GeInSbSe4 (space group I-4m2); DFT (PBEsol); mass density: 6.003 g/cm^3; average nearest-neighbor distance: 2.767 angstrom; a: 5.613 angstrom; length of lattice vector c: 10.97 angstrom; average distance from the In site to its 6 nearest neighbors: 2.786 angstrom
IrCu2Al3 (space group P4/mmm); DFT (PBEsol); mass density: 8.464 g/cm^3; average nearest-neighbor distance: 2.566 angstrom; a: 3.006 angstrom; length of lattice vector c: 8.690 angstrom; average distance from the Ir site to its 8 nearest neighbors: 2.589 angstrom
Ti8Al2C3N3 (space group P-3m1); DFT (PBE); mass density: 4.544 g/cm^3; average nearest-neighbor distance: 2.195 angstrom; a: 3.043 angstrom; length of lattice vector c: 23.46 angstrom; mean radius of the first coordination shell around the titanium site: 2.131 angstrom
TaVS5 (space group Amm2); DFT (PBE); mass density: 3.869 g/cm^3; average nearest-neighbor distance: 2.337 angstrom; a: 4.671 angstrom; unit-cell edge length b: 4.738 angstrom; length of lattice vector c: 15.21 angstrom; average distance from the V site to its 6 nearest neighbors: 2.367 angstrom
TiNbAl4 (space group Amm2); DFT (PBE); mass density: 4.201 g/cm^3; average nearest-neighbor distance: 2.730 angstrom; a: 3.792 angstrom; unit-cell edge length b: 3.924 angstrom; length of lattice vector c: 13.21 angstrom; mean radius of the first coordination shell around the aluminum site: 2.795 angstrom
Cr2CGe MAX phase (space group P63/mmc); DFT (PBE); mass density: 6.989 g/cm^3; average nearest-neighbor distance: 2.136 angstrom; a: 2.934 angstrom; length of lattice vector c: 12.03 angstrom; average distance from the Cr site to its 3 nearest neighbors: 1.979 angstrom; vs experimental value: density = 6.88 g/cm³ (theoretical density from lattice parameters), a = 2.95 Å (powder, X-ray diffraction)
La2Mn2I (space group P-6m2); DFT (PBEsol); mass density: 6.989 g/cm^3; average nearest-neighbor distance: 2.808 angstrom; a: 3.898 angstrom; length of lattice vector c: 9.293 angstrom; average distance from the Mn site to its 3 nearest neighbors: 2.250 angstrom
As2Te2S (space group R3m); PBE+D3(BJ); mass density: 6.034 g/cm^3; average nearest-neighbor distance: 2.730 angstrom; a: 3.919 angstrom; length of lattice vector c: 27.12 angstrom; mean radius of the first coordination shell around the arsenic site: 2.808 angstrom
TmMg (space group Pm-3m); DFT (PBE); mass density: 5.562 g/cm^3; average nearest-neighbor distance: 3.346 angstrom; a: 3.864 angstrom; average distance from the Mg site to its 8 nearest neighbors: 3.346 angstrom; vs experimental value: a = 3.749 Å (CsCl type)
Ag2InAl3 (space group Fmm2); DFT (PBEsol); mass density: 6.214 g/cm^3; average nearest-neighbor distance: 2.720 angstrom; a: 5.366 angstrom; unit-cell edge length b: 9.179 angstrom; length of lattice vector c: 8.931 angstrom; average distance from the Ag site to its 10 nearest neighbors: 2.762 angstrom
GeSi7C8 (space group P3m1); DFT-LDA; mass density: 3.647 g/cm^3; average nearest-neighbor distance: 1.883 angstrom; a: 3.085 angstrom; length of lattice vector c: 20.18 angstrom; average distance from the Ge site to its 4 nearest neighbors: 1.929 angstrom
MoCo (space group Pm-3m); DFT (PBE); mass density: 9.524 g/cm^3; average nearest-neighbor distance: 2.598 angstrom; a: 3.000 angstrom; closest interatomic contact involving molybdenum: 2.598 angstrom
Ti4STe7 (space group P3m1); rev-vdW-DF2; mass density: 5.912 g/cm^3; average nearest-neighbor distance: 2.731 angstrom; a: 3.690 angstrom; length of lattice vector c: 26.60 angstrom; average distance from the Ti site to its 6 nearest neighbors: 2.748 angstrom
TiPd6Ge3Si3 (space group P-6m2); DFT (PBEsol); mass density: 8.253 g/cm^3; average nearest-neighbor distance: 2.504 angstrom; a: 5.406 angstrom; length of lattice vector c: 7.858 angstrom; average distance from the Ti site to its 2 nearest neighbors: 2.671 angstrom
WTeO6 (space group P4mm); DFT (PBE); mass density: 6.078 g/cm^3; average nearest-neighbor distance: 1.906 angstrom; a: 5.397 angstrom; length of lattice vector c: 3.821 angstrom; average distance from the Te site to its 5 nearest neighbors: 1.910 angstrom
VMoB4 (space group P-6m2); DFT (PBE); mass density: 5.987 g/cm^3; average nearest-neighbor distance: 1.905 angstrom; a: 2.980 angstrom; length of lattice vector c: 13.71 angstrom; average distance from the V site to its 10 nearest neighbors: 2.271 angstrom
Ca6SnGeO2 (space group P4/mmm), P4/mmm order with 33% unlike pairs; DFT (PBEsol); mass density: 3.646 g/cm^3; average nearest-neighbor distance: 2.551 angstrom
GeTiO4 (space group Pmmm); DFT (PBEsol); mass density: 5.166 g/cm^3; average nearest-neighbor distance: 1.909 angstrom; a: 2.900 angstrom; unit-cell edge length b: 6.392 angstrom; length of lattice vector c: 6.399 angstrom; average distance from the Ti site to its 6 nearest neighbors: 1.937 angstrom
GaAl3Se6 (space group R-3); DFT (PBEsol); mass density: 4.893 g/cm^3; average nearest-neighbor distance: 2.547 angstrom; a: 6.346 angstrom; length of lattice vector c: 18.23 angstrom; average distance from the Se site to its 4 nearest neighbors: 2.566 angstrom
TiWCB (space group R3m); DFT (PBEsol); mass density: 10.10 g/cm^3; average nearest-neighbor distance: 2.174 angstrom; a: 3.080 angstrom; length of lattice vector c: 15.28 angstrom; average distance from the B site to its 6 nearest neighbors: 2.209 angstrom
fcc Au, +3% biaxial strain in the (001) plane; DFT (PBE); mass density: 18.11 g/cm^3; average nearest-neighbor distance: 2.909 angstrom; smallest first-neighbour distance of gold: 2.909 angstrom; d_max from Au to its first coordination shell: 3.027 angstrom; relative change in the (001) interplanar spacing: -5.146 %; vs experimental value: unstrained Au (native gold, Fm-3m): density = 19.3 g/cm³
Cd7Sb (space group P4/mmm); r2SCAN meta-GGA; mass density: 8.231 g/cm^3; average nearest-neighbor distance: 3.126 angstrom; a: 4.512 angstrom; length of lattice vector c: 9.004 angstrom; average distance from the Sb site to its 12 nearest neighbors: 3.244 angstrom
In3Cl2I (space group P-6m2); DFT (PBE); mass density: 4.103 g/cm^3; average nearest-neighbor distance: 3.280 angstrom; a: 4.553 angstrom; length of lattice vector c: 12.22 angstrom; mean radius of the first coordination shell around the indium site: 3.378 angstrom
Ta2SnS6 (space group C2/m); PBE+D3(BJ); mass density: 6.265 g/cm^3; average nearest-neighbor distance: 2.502 angstrom; a: 11.42 angstrom; unit-cell edge length b: 3.218 angstrom; length of lattice vector c: 10.20 angstrom; conventional unit cell angle β: 107.8 degrees